formula & symmetry & system & theory & remark & result & experiment \\
\hline
BaSrZr₂O₆ & Pmm2, #25 & - & rigid-ion Morse (force field) & doubtful & incompressibility 181 GPa & - \\
Cu₆SeS₅ & P3m1, #156 & - & PBE+D3(BJ) & doubtful: it includes the strain energy of another functional's geometry & formation enthalpy -0.21 eV per atom & - \\
ordered AlP₀.₅Sb₀.₅ & P4/mmm, #123 & at 1.5 GPa & optB88-vdW & - & mean atomic volume 20.8 Å^3/atom & - \\
vanadium dioxide(B) & - & [010]–[100] shear strain: +2.25% & DFT-PBE & - & net magnetization 0.33 μ_B/atom & - \\
NaInPCl & P-6m2 & - & SevenNet-0 (machine-learned potential) & - & formation enthalpy -0.48 eV per atom & - \\
CuPt-ordered In₀.₅Ga₀.₅Sb & - & - & PBE+D3(BJ) & - & mean atomic volume 32.4 Å^3/atom & - \\
ordered Sc₀.₈Ga₀.₂N & I4/mmm, #139 & - & DFT-r2SCAN & - & formation enthalpy -1.76 eV per atom & - \\
ordered Ga₀.₅Al₀.₅N & P4/mmm, #123 & constrained to the ScAlN₂ lattice & DFT-r2SCAN & - & lowest optical-branch frequency at the BZ center (negative for an imaginary mode) 135.4 cm^-1 & - \\
Al₃PAsSb & P3m1, #156 & - & PET-OMat-S (machine-learned potential) & without LO-TO splitting & highest phonon wavenumber at q = 0 (without LO–TO splitting) 408 cm^-1 & - \\
lead(II) sulfide (PbS) & - & atomically thin sheet & DFT-PBEsol & without LO-TO splitting & highest phonon wavenumber at q = 0 (without LO–TO splitting) 268 cm^-1 & - \\
ordered Ba₀.₅Sr₀.₅O & R3̄m, #166 & P2/m site ordering & rigid-ion Morse (force field) & - & configurational energy (R3̄m ordering taken as zero) 0.000 meV atom⁻¹ & - \\
LaPb₂NbO₆ & P4/mmm, #123 & - & DFT-PBE & doubtful: it includes the strain energy of another functional's geometry & formation enthalpy -1.88 eV per atom & - \\
HfZrO4 & R-3m & at 3 GPa & HSE06@PBE & - & theoretical smallest direct gap 5.591 eV & - \\
Si2GeSn & P3m1 & +1.2% biaxial strain in the (10-10) plane & DFT-PBEsol & - & electronic DOS in a window of about ±0.2 eV centered on the Fermi energy 0.041 states/eV per atom & - \\
ordered Ge₀.₃₇₅Si₀.₆₂₅ & Amm2, #38 & - & PW91 & doubtful: it includes the strain energy of another functional's geometry & formation enthalpy 0.03 eV per atom & - \\
HfZrSe₃Te & P3m1, #156 & - & r2SCAN+rVV10 & doubtful: it includes the strain energy of another functional's geometry & formation enthalpy -1.42 eV per atom & - \\
NbMoS₄ & P6̄m2, #187 & +1% uniaxial deformation along [112̄0] & PBE+D3(BJ) & - & mean atomic volume 18.0 Å^3/atom & - \\
orthorhombic MgGeN2 & Pna21 & - & DFT-PBEsol & - & lattice parameter a 5.499 Å; unit-cell parameter b 6.620 Å; c 5.174 Å; crystallographic density Dx 4.406 g/cc; average nearest-neighbor distance ⟨dNN⟩ 1.913 Å; minimum distance from Mg to any other atom 2.072 Å & a = 5.494, b = 6.611, c = 5.166 Å (wurtzite-derived orthorhombic, powder, on the paper's own axes), density = 4.41 g/cm³ (X-ray density, X-ray powder diffraction) \\
BAlPSb & P3m1 & - & DFT-HSE06 & - & theoretical smallest direct gap 1.814 eV & - \\
CsCl-type PdIn & - & (001) in-plane biaxial strain of +1% & PET-MAD-S 1.6 (machine-learned potential) & without LO-TO splitting & highest phonon wavenumber at q = 0 (without LO–TO splitting) 133 cm^-1 & - \\
AlB₆N₇ & Fmm2, #42 & at 2 GPa & GFN1-xTB (tight binding) & - & electron effective mass 0.79 m0 & - \\
In₂Al₂PSb₃ & P3m1, #156 & - & PET-OMAD-S (machine-learned potential) & without LO-TO splitting & highest phonon wavenumber at q = 0 (without LO–TO splitting) 403 cm^-1 & - \\
SnPbSSe & - & sheet & PW91 & doubtful & ionisation energy 4.63 eV & - \\
ordered Sc₀.₅In₀.₅N & R3̄m, #166 & +1.5% uniaxial deformation along [0001] & GW (G0W0@PBE) & - & theoretical E_gap 2.51 eV & - \\